Simulation summary

DFT (PBE) gives ilmenite-type LiO3Ta (shear strain of +3.6% between the [11-20] and [0001] directions) a mean distance to the nearest neighbour of 1.961 Å, a shortest distance from Li to its first shell of neighbours of 2.143 Å and a longest distance from Li to its first shell of neighbours of 2.420 Å.

DFT (PBE) gives CNNbTa in P-6 (+2% strain along [0001], no Poisson relaxation) a mean distance to the nearest neighbour of 2.116 Å, a shortest distance from C to its first shell of neighbours of 2.118 Å and a longest distance from C to its first shell of neighbours of 2.191 Å.

DFT (PBEsol) gives Al3AsNP in P3m1 (biaxially strained by -2.4% in the (0001) plane, cell otherwise fixed) a mean distance to the nearest neighbour of 2.121 Å, a shortest distance from P to its first shell of neighbours of 2.261 Å and a longest distance from P to its first shell of neighbours of 2.325 Å.

DFT (PBEsol) gives Al4As3Ga2Sb3 in Cm (shear strain of +4.5% between the [100] and [010] directions) a mean distance to the nearest neighbour of 2.505 Å, a shortest distance from Sb to its first shell of neighbours of 2.589 Å and a longest distance from Sb to its first shell of neighbours of 2.666 Å.

DFT (PBE) predicts that TiNbSi4 in F222 (-3.6% biaxial strain in the (010) plane, other dimensions held) has a mean distance to the nearest neighbour of 2.464 Å, a shortest distance from Si to its first shell of neighbours of 2.445 Å and a longest distance from Si to its first shell of neighbours of 3.206 Å.

DFT (PBE) predicts that an ultrathin sheet of ordered W0.5Mo0.5S2 has a mean distance to the nearest neighbour of 2.414 Å, a height between the outermost atoms of 3.135 Å, a lattice constant a of 3.186 Å, a lattice constant b of 5.518 Å and a mean distance from the S site to its 3 nearest neighbours of 2.416 Å.

DFT (PBEsol) gives B2GaN4Sc in P-42m (+1.6% strain along [110], no Poisson relaxation) a mean distance to the nearest neighbour of 1.735 Å, a shortest distance from N to its first shell of neighbours of 1.644 Å and a longest distance from N to its first shell of neighbours of 1.668 Å.

r2SCAN+D3(BJ) gives BrSbSn in P3m1 (keeping the SnAsBr lattice) a mean distance to the nearest neighbour of 2.888 Å and a mean distance from the Sb site to its 3 nearest neighbours of 2.806 Å.

DFT (PBEsol) predicts that N3Ti2Zr in P2/m (+2.4% strain along [010], no Poisson relaxation) has a mean distance to the nearest neighbour of 2.146 Å, a shortest distance from Ti to its first shell of neighbours of 2.104 Å and a longest distance from Ti to its first shell of neighbours of 2.229 Å.

DFT (PBEsol) predicts that B2 AuMg has a mean distance to the nearest neighbour of 2.820 Å, a lattice constant a of 3.256 Å and a mean distance from the Mg site to its 8 nearest neighbours of 2.820 Å. As measured, it has a = 3.259 Å (diffraction).

DFT (PBE) predicts that ordered Ga0.5Al0.5As in Pmn21 (keeping the GaAlP2 lattice) has a mean distance to the nearest neighbour of 2.383 Å and a mean distance from the As site to its 4 nearest neighbours of 2.385 Å.

DFT-LDA gives As2Nb in C2/m (shear strain of +3% between the [010] and [100] directions) a mean distance to the nearest neighbour of 2.575 Å, a shortest distance from Nb to its first shell of neighbours of 2.628 Å and a longest distance from Nb to its first shell of neighbours of 3.347 Å.

DFT (PBEsol) predicts that AuCu2Ni6Sn3 in P-3m1 (biaxially strained by +2% in the (0001) plane, cell otherwise fixed) has a mean distance to the nearest neighbour of 2.551 Å, a shortest distance from Sn to its first shell of neighbours of 2.535 Å and a longest distance from Sn to its first shell of neighbours of 3.058 Å.

DFT (PBE) predicts that a sheet of MoReS4 (+4% biaxial strain in its plane) has a mean distance to the nearest neighbour of 2.404 Å, a height between the outermost atoms of 3.054 Å, a shortest distance from S to its first shell of neighbours of 2.395 Å and a longest distance from S to its first shell of neighbours of 2.479 Å.

r2SCAN meta-GGA gives As3Ga6NP2 in P3m1 (keeping the Al6NP2As3 lattice) a mean distance to the nearest neighbour of 2.290 Å and a mean distance from the Ga site to its first shell of neighbours of 2.340 Å.

DFT (PBE) predicts that an ultrathin sheet of ordered GeAs0.5P0.5 (+3% equibiaxial in-plane strain) has a mean distance to the nearest neighbour of 2.440 Å, a height between the outermost atoms of 4.921 Å, a shortest distance from As to its first shell of neighbours of 2.493 Å and a longest distance from As to its first shell of neighbours of 2.540 Å.